DFT results

Compound & Symmetry & System & Method & Remark & Result & measured \\
\hline
GaAlAs$_{2}$ & P3m1 & - & DFT-LDA & - & shear modulus (Hill average) 43.15 GPa; Young's modulus (Hill average) 108.4 GPa; elastic constant C11 137.7 GPa; elastic constant C12 48.78 GPa; elastic constant C13 33.49 GPa & - \\
CdZnCl$_{4}$ & C2/m & +4.5% shear strain between [010] and [001] & PBE+D3(BJ) & - & calculated smallest direct gap 3.800 eV & - \\
rock-salt ScN & Fm-3m & +1% biaxial strain in the (111) plane & PET-MAD-S 1.6 (machine-learned potential) & - & energy relative to the unstrained cell 3.247 meV/atom; mean in-plane stress, positive in tension 4.598 GPa & - \\
CoTe$_{2}$ & - & 2D form, +2% biaxial strain in its plane & AM05 & - & work function 4.78 eV & - \\
L12 ScPd3 & Pm-3m & - & WC & - & density of states within about 0.2 eV of the Fermi level 0.659 states/eV per atom; mean Fermi velocity 3.650 10⁵ m/s & - \\
monoclinic HfO$_{2}$ & - & +1.5% biaxial strain in the (001) plane & SevenNet-0 (machine-learned potential) & - & volume 11.8 Å³ per atom & unstrained HfO2 (P21/c): volume = 11.53 Å³/atom (diffraction) \\
SnSi$_{3}$Ge$_{4}$ & P-43m & +2% biaxial strain in the (001) plane & r²SCAN & without LO-TO splitting & top optical phonon 387 cm⁻¹ & - \\
In$_{2}$GaPAs$_{2}$ & Cm & -1% biaxial strain in the (001) plane & SevenNet-l3i5 (machine-learned potential) & - & energy relative to the unstrained cell 1.641 meV/atom; mean in-plane stress, positive in tension -0.996 GPa & - \\
NbMoC$_{2}$ & P4/mmm & - & r²SCAN & - & volume 10.8 Å³ per atom & - \\
LaLuAl$_{2}$O$_{6}$ & R32 & at 8 GPa & SevenNet-0 (machine-learned potential) & - & volume 10.2 Å³ per atom & - \\
MnSeO4 & Cmcm & spins ferromagnetic & PBE+U & - & net moment 0.83 μB per atom & - \\
Ta$_{2}$NbC$_{3}$ & P3 & - & SevenNet-l3i5 (machine-learned potential) & - & shear modulus (Hill average) 77.25 GPa; Young's modulus (Hill average) 209.9 GPa; elastic constant C11 265.8 GPa; elastic constant C12 191.2 GPa; elastic constant C13 214.4 GPa; elastic constant C33 638.5 GPa & - \\
CaLa$_{2}$NbO$_{6}$ & P2$_{1}$/c & on the lattice of CaLa2TiO6 & GGA-PBEsol & doubtful & density of states within about 0.4 eV of the Fermi level 0.376 states/eV per atom & - \\
Ti$_{3}$Zn & Pmm2 & -1.5% biaxial strain in the (001) plane & GGA-PBEsol & - & lattice constant a 2.738 Å; lattice constant b 4.587 Å; lattice constant c 4.957 Å; density 5.574 g/cm³; mean distance to the nearest neighbour 2.738 Å; shortest distance from Zn to its first shell of neighbours 2.738 Å & - \\
Mo$_{4}$S$_{3}$Se$_{4}$Te & Cm & -0.8% uniaxial strain along [010] & PET-MAD-S 1.6+D3(BJ) (machine-learned potential) & - & volume 20.1 Å³ per atom & - \\
LaBi2FeO6 & R3 & - & r²SCAN & - & volume 15.0 Å³ per atom & - \\